First-principles data

* IrNiCu (space group I4mm), under an applied pressure of 5 GPa: HSE06 hybrid DFT density of states within about 0.2 eV of the Fermi level 0.697 states/eV per atom, mean Fermi velocity 3.969 10⁵ m/s
* hexagonal CrSi$_2$, uniaxial ε_[11$\bar{2}$0] = +4.5%, ε$_⊥$ = 0: DFT (PBEsol) lowest optical phonon at the zone centre (negative if imaginary) 195.8 cm⁻¹
* ZrAlZn (space group I4mm): r2SCAN meta-GGA density of states within about 0.2 eV of the Fermi level 0.526 states/eV per atom, mean Fermi velocity 5.063 10⁵ m/s
* Al$_3$PSb$_2$ (space group P3m1): HISS+SOC calculated band gap 0.79 eV
* Ra$_2$ZrSnO$_6$ (space group Fm$\bar{3}$m), +1% equibiaxial strain in (001): DFT (PBEsol) energy relative to the unstrained cell 2.766 meV/atom, mean in-plane stress, positive in tension 2.946 GPa
* MnP-type NiSi, +4.5% equibiaxial strain in (001): DFT-LDA volume 11.9 Å³/atom; vs experiment: unstrained NiSi (Pnma): volume = 12.15 Å³/atom (diffraction)
* Ba$_2$SeF$_2$ (space group I4/mmm): DFT (PBEsol) mean electron effective mass 0.87 m_e
* SrCa$_2$PbTe$_3$Se (space group Pm): PET-MAD-S 1.6 (machine-learned potential) bulk modulus 39 GPa
* CsRbK2Se2 (space group P4mm): r2SCAN+D3(BJ) volume 37.6 Å³/atom
* Ti4NiPd (space group P4/mmm): HSE03 volume 15.2 Å³/atom
* KNa$_2$YCl$_6$ (space group R3): r2SCAN meta-GGA bulk modulus 20 GPa
* tetragonal Ti2NbWN2 (space group No. 99): DFT (PBEsol) formation energy -0.65 eV/atom
* L12 Mn$_3$Ge: r2SCAN meta-GGA volume 13.5 Å³/atom
* SiBiSe$_3$ (space group P$\bar{3}$1m): HSE06+D3 density 5.619 g/cm³, mean distance to the nearest neighbour 2.418 Å, lattice constant a 6.785 Å, lattice constant c 7.026 Å, mean distance from the Se site to its first shell of neighbours 2.282 Å
* Mn$_2$Ge (space group P6$_3$/mmc), -1% equibiaxial strain in (0001): SevenNet-0 (machine-learned potential) volume 12.5 Å³/atom
* Co$_2$B (space group I4/mcm), +1.6% (001) biaxial strain, out-of-plane dimension fixed: DFT-LDA net magnetic moment 0.59 μB/atom; vs experiment: unstrained Co2B (I4/mcm): saturation moment per atom = 0.5222 μB (single crystal, easy-axis spontaneous magnetization from Arrott-Belov plots)
* wurtzite-derived Zn$_3$MoN$_4$, -2% equibiaxial strain in (001): DFT (PBEsol) (remark: without LO-TO splitting) highest zone-center phonon frequency 849 cm-1
* CuAg$_2$SbTe$_4$ (space group Cmmm): r2SCAN meta-GGA volume 25.1 Å³/atom
* ordered Ge$_{0.125}$Si$_{0.875}$ (space group I$\bar{4}$2m): GFN1-xTB (tight binding) volume 22.3 Å³/atom
* WMoSi$_4$C$_6$ (space group P3m1): MACE-MPA-0 (machine-learned potential) bulk modulus 185 GPa
* In$_4$Ga$_3$P$_3$As$_4$ (space group R3m), uniaxial [0001] strain of +3%: r2SCAN meta-GGA (remark: without LO-TO splitting) highest zone-center phonon frequency 346 cm-1
* rhombohedral Bi (space group R-3m), +1.6% biaxial strain in the (11-20) plane, other dimensions held: DFT-LDA calculated band gap 0.00 eV; vs experiment: unstrained Bi (R-3m): smallest direct gap = 0.01 eV (semimetal, gap at L point, approximate)
* In4GaAsSb4 (space group Imm2), +1.2% biaxial strain in the (001) plane: r2SCAN meta-GGA lowest optical phonon at the zone centre (negative if imaginary) 37.05 cm⁻¹
* VTiSn2C4 (space group P3m1), on the lattice of HfTiSn2C4: r2SCAN meta-GGA calculated band gap 0.00 eV
* Ga$_5$AlSb$_6$ (space group P31m): DFT (PBEsol) bulk modulus 52 GPa
* CaGeTe2 (space group R-3m), at 1 GPa: r2SCAN meta-GGA static dielectric constant 66.4
* Sn2Ge2SSe3 (space group R3m), -1.5% uniaxial strain along [11-20]: HSE06 hybrid DFT volume 24.9 Å³/atom
* HgSb2S2Cl2 (space group C2/m), on the lattice of HgSb2Se2Cl2: DFT (PBEsol) calculated band gap 0.93 eV
* Ca7MgSi4 (space group P-43m): DFT (PBEsol) shear modulus (Hill average) 24.21 GPa, Young's modulus (Hill average) 60.44 GPa, highest zone-centre vibration of the computed cell 253.9 cm⁻¹, energy of mixing from Mg2Si and Ca2Si in the Fm-3m structure 11.76 meV/atom, Poisson's ratio (Hill average) 0.248, longitudinal speed of sound in a polycrystal 5.991 km/s
* CaCo$_3$SnGe (space group P$\bar{6}$m2), in the CaRh$_3$SnGe lattice: HSE06 hybrid DFT (remark: doubtful; without LO-TO splitting) highest zone-center phonon frequency 269 cm-1
* In$_2$NbVO$_8$ (space group P2): HSE06+BSE binding energy of the lowest direct exciton 0.873 eV, energy of the lowest bright exciton 2.959 eV, refractive index at 589 nm with excitons 2.432
* HfZrAuZn (space group P4mm): HSE06 hybrid DFT calculated band gap 0.00 eV